Q: What does HSE give for AgAlTe2 (I-42d)?
A: The calculated minimum vertical gap between the valence and conduction bands is 2.07 eV and the calculated Eg (with SOC) is 1.87 eV.
In experiments on it, the band gap is 2.27 eV (chalcopyrite, 300 K) and the band gap is 2.27 eV (300 K, room-temperature measurement quoted from Tell et al.).

Task: estimate the HSE result for Cd2Ge2As3P (C2).
Answer: calculated minimum vertical gap between the valence and conduction bands 0.74 eV